With HSE06@PBE, we obtain for the (100) surface of MgTaNbO6 [P-421m] (4.7 Å film) an ionization potential (IP) of 9.18 eV.
With r²SCAN, we obtain for a (11-20) film of BaSrO2 (about 8 Å thick ({110} on the underlying cubic axes), with Ca for the outermost Ba) an ionization potential (IP) of 3.51 eV.
With GGA-PBE, we obtain for the (010) surface plane of Ga4AlAs4Sb [Cm] (8.2 Å film) an ionization potential (IP) of 4.82 eV.
With GGA-PBEsol, we obtain for the (100) surface plane of BaAl2Te4 [I422] (4.2 Å film) an ionization potential (IP) of 5.27 eV.
With optB88-vdW, we obtain for a nanosheet of 3R-MoSe2 [R3m] (1 layer) an ionization potential (IP) of 5.64 eV.
With PBE0@PBE, we obtain for the (010) surface of Cd2ZnSeTe2 [Imm2] (6.6 Å film) an ionization potential (IP) of 6.04 eV.
With DFT-LDA, we obtain for the (100) surface plane of YSc4N5 [C2/m] (18.8 Å film) an ionization potential (IP) of 3.84 eV.
Calculations on the (111) surface plane of Ge-I (16.4 Å film, hydrogen-capped) with r²SCAN yield an ionization potential (IP) of 4.53 eV.
With PBE+D3, we obtain for the (0001) surface plane of SnO2 [P3221] (8.3 Å film) an ionization potential (IP) of 7.35 eV. Experimentally, SnO2 (P42/mnm) has an ionisation energy of 7.9 eV (valence band maximum relative to vacuum).
With HSE, we obtain for the (11-20) surface plane of V2MnCoSb2 [R3m] (8.3 Å film) (remark: doubtful) an ionization potential (IP) of 4.62 eV.
Calculations on a nanosheet of Sc4SeS5 with GGA-PBE (remark: doubtful) yield an ionization potential (IP) of 6.50 eV.
Calculations on the (110) surface plane of zircon (ZrSiO4) (9.4 Å film) with r²SCAN yield an ionization potential (IP) of 8.14 eV.
With HSEsol, we obtain for the (100) surface plane of TaVO5 [Pmn21] (9.4 Å film) an ionization potential (IP) of 7.70 eV.
With GGA-PBE, we obtain for a sheet of 3R-WS2 [R3m] (2 layers) (remark: doubtful) an ionization potential (IP) of 5.19 eV. Experiment gives WS2 (R3m) an ionisation energy of 5.74 eV (film, 1 layer).
With GGA-PBE, we obtain for the (010) surface plane of RbK5Cl6 [C2/m] (6.7 Å film) an ionization potential (IP) of 5.66 eV.
Calculations on the (11-20) surface of MgSnSSe [R3m] (5.9 Å film) with GGA-PBE yield an ionization potential (IP) of 5.00 eV.
Calculations on a nanosheet of BAs [P63/mmc] (1 layer) with r²SCAN yield an ionization potential (IP) of 5.12 eV.
Calculations on the (001) surface plane of rock salt PbTe [Fm-3m] (19.3 Å film) with HSE yield an ionization potential (IP) of 4.91 eV. Measurements on PbTe (Fm-3m) find an ionisation energy of 5 eV (photoemission threshold).
Calculations on the (10-10) surface of wurtzite ZnS [P63mc] (16.4 Å film) with GGA-PBE yield an ionization potential (IP) of 5.97 eV. In the lab, ZnS (phase not stated) shows an ionisation energy of 7.6 eV.
Calculations on the (100) surface plane of Ge4Si [C2/m] (17.2 Å film, hydrogen-capped) with HSE06@PBE yield an ionization potential (IP) of 4.73 eV.
With r²SCAN+D4, we obtain for the (11-20) surface plane of InGaN2 [P3m1] (5.0 Å film) an ionization potential (IP) of 5.47 eV.
With vdW-DF-C09, we obtain for a nanosheet of SnMoO5 [P21/m] (1 layer) an ionization potential (IP) of 8.08 eV.
Calculations on a nanosheet of SnGeSe4 with DFT-LDA yield an ionization potential (IP) of 5.98 eV.
With GGA-PBEsol, we obtain for the (100) surface of orthorhombic ZnGeN2 [Pna21] (13.8 Å film) an ionization potential (IP) of 5.54 eV.
With HSEsol, we obtain for the (010) surface plane of TiSiO4 [Pmn21] (9.0 Å film) an ionization potential (IP) of 8.85 eV.
With HSE, we obtain for the (100) surface plane of ZnSnN2 [Pca21] (14.8 Å film) an ionization potential (IP) of 5.49 eV.
Calculations on the (10-10) surface plane of 4H-SiC (5.3 Å film, hydrogen-capped) with GGA-PBE yield an ionization potential (IP) of 5.10 eV.
Calculations on a nanosheet of WSSe [P-3m1] (4 layers) with vdW-DF-cx yield an ionization potential (IP) of 5.29 eV.
With PBE0, we obtain for the (110) surface plane of ScInN2 [P4/mmm] (4.5 Å film) an ionization potential (IP) of 4.44 eV.
With HSE06@PBE, we obtain for the (11-20) surface plane of ZnSiN2 [P3m1] (6.1 Å film) an ionization potential (IP) of 6.38 eV.
With GGA-PBE, we obtain for the (110) surface plane of gray tin (Sn) (11.6 Å film, hydrogen-capped) an ionization potential (IP) of 4.48 eV.
With rev-vdW-DF2, we obtain for a nanosheet of Ge2SSe [Pmc21] (3 layers) (remark: doubtful) an ionization potential (IP) of 4.91 eV. In the lab, Ge2SSe (alloy, Pnma) shows an ionisation energy of 5.6 eV (XPS).